DFT results

Crystal  Space group  System  Theory  Remark  Result  experimental value
monoclinic ZrNbNiP  P21/m  -  r2SCAN+rVV10  -  calculated band gap 0.00 eV  -
monoclinic ZrVSi2O7  C2  neutral oxygen vacancy (site 2 of 4), 33-atom cell  EV93  -  net spin moment of the cell 8.999 μB; largest spin moment on one atom 2.582 μB  -
CdZnSiGeAs4  I-4  -  LDA  -  formation energy -0.10 eV/atom  -
monoclinic Ti2HgCl4  C2/m  bromine substituting for chlorine (site 2 of 2), 6.25% Br  r2SCAN+D3(BJ)  doubtful: the cells may differ in a second way, such as a distortion that only some of them made, so their differences needn't come from the stated change  lattice constant b 3.223 Å  -
trigonal Ac2S2Te  P-3m1  (10-11) surface, 11.1 Å film  r2SCAN  -  ionization potential 2.92 eV  -
Ga2S3  Cmc21  sheet, 2 layers  HISS  -  calculated band gap 3.36 eV  bulk Ga2S3 (monoclinic, Cc): band gap = 3.05 eV (single crystal, 300 K, thermoreflectance)
trigonal CsInVCl6  P312  (11-20) surface, 13.0 Å film  r2SCAN  not the ground state  electron affinity 3.66 eV  -
V3S4  C2/m  (010) surface, 7.9 Å film  MACE-MPA-0 (machine-learned potential)  not the ground state  surface energy 0.83 J/m2  -